Simulation summary

We ran r²SCAN on Ag5AtF4 (C2/m) and found that its partial DOS of Ag 4d states at EF per eV and Ag atom is 0.008, its partial DOS of At 6p states at EF per eV and At atom is 0.11 and its partial DOS of F 2p states at EF per eV and F atom is 0.002.

When tetragonal Ca1 La2 Pd9 (P4/mmm, #123) is calculated with r²SCAN, the density of states at the Fermi level is 0.34 per eV per atom.

When orthorhombic In1 Si1 Y1 (Cmcm, #63) is calculated with r²SCAN, the 3p-projected electron count per Si site in the occupied bands is 2.9 and the EF-referenced center of mass of the occupied Si 3p partial DOS is -3.61 eV.

We ran r²SCAN on tetragonal La1 Pd4 Se2 (P4_2/mnm, #136) and found that its volume is 18.3 Å^3/atom.

When CoIr5Ga4 (P4/mmm) is calculated with r²SCAN, the interband contribution to ε2 at 0.5 eV is 36, the interband contribution to ε2 at 0.75 eV is 28, the interband contribution to ε2 at 1 eV is 25, the interband contribution to ε2 at 1.25 eV is 27, the interband contribution to ε2 at 1.5 eV is 25 and the interband contribution to ε2 at 2 eV is 20.

When monoclinic ZnH2C4O4 (C2/c, #15) is calculated with r²SCAN, the volume is 10.9 Å^3/atom. Experiment gives it a volume of 10.84 Å³/atom (298 K, diffraction).

When tetragonal Au1 H1 La1 (P4/nmm, #129) is calculated with r²SCAN, the partial DOS of La 5d states at EF per eV and La atom is 0.91, the partial DOS of La 4f states at EF per eV and La atom is 0.10, the partial DOS of Au 5d states at EF per eV and Au atom is 0.052 and the partial DOS of H 1s states at EF per eV and H atom is 0.036.

When rhombohedral Ba4 In2 Mg1 (R-3m, #166) is calculated with r²SCAN, the average partial charge on barium by Bader partitioning is 1.02 e, the average partial charge on magnesium by Bader partitioning is -0.38 e and the average partial charge on indium by Bader partitioning is -1.86 e.